First-principles data

[WC] trigonal Au2SrSnO4 in P-3m1: atomic volume = 17.3 Å3/atom
[PBEsol] rhombohedral NbWAl10 in R-3, -2% uniaxial strain parallel to [0001]: atomic volume = 15.4 Å3/atom
[PBEsol] Ag3Bi2PS6 in P-3m1: atomic volume = 20.0 Å3/atom
[r²SCAN] tetragonal InGa2P3 in I-4m2: atomic volume = 22.0 Å3/atom
[MACE-MPA-0 (machine-learned potential)] trigonal GaAlCO in P3m1, +3.6% uniaxial strain parallel to [0001] (remark: doubtful: it relaxed to a cell whose proportions differ from the given one's by over 8%): atomic volume = 12.6 Å3/atom
[r²SCAN] monoclinic hafnium silicate (HfSiO4) in P2: atomic volume = 18.4 Å3/atom [measured: HfSiO4 (I41/amd): volume = 10.73 Å³/atom (diffraction)]
[r2SCAN+rVV10] SnGeSeTe in Pmc21, +2% biaxial strain in the (100) plane: atomic volume = 28.7 Å3/atom
[LDA] 1T-ZrSe2 in P-3m1: atomic volume = 23.4 Å3/atom
[MACE-MPA-0 (machine-learned potential)] orthorhombic Co5CuSn2 in Pmm2: atomic volume = 13.2 Å3/atom
[PBEsol] orthorhombic GdCoNi4 in Cmmm, +1.5% uniaxial strain parallel to [100]: atomic volume = 13.2 Å3/atom
[PBE] 3C-SiC in F-43m: atomic volume = 10.6 Å3/atom [measured: volume = 10.35 Å³/atom (diffraction)]
[rev-vdW-DF2] hexagonal SbVS4 in P-6m2: atomic volume = 19.9 Å3/atom
[PBE] tetragonal niobium pentoxide (Nb2O5) in I4/mmm: atomic volume = 19.3 Å3/atom [measured: Nb2O5 (C2/c): volume = 11.91 Å³/atom (diffraction)]
[PBE] ZnSiPAs in R3m: atomic volume = 21.0 Å3/atom
[PBE+D3(BJ)] 2H-tungsten diselenide in P63/mmc, -1.2% uniaxial strain parallel to [0001]: atomic volume = 19.7 Å3/atom [measured: unstrained WSe2 (P63/mmc): volume = 20.26 Å³/atom (diffraction)]
[PBE] rhombohedral Ga2CS in R3m, +2% uniaxial strain parallel to [0001]: atomic volume = 16.9 Å3/atom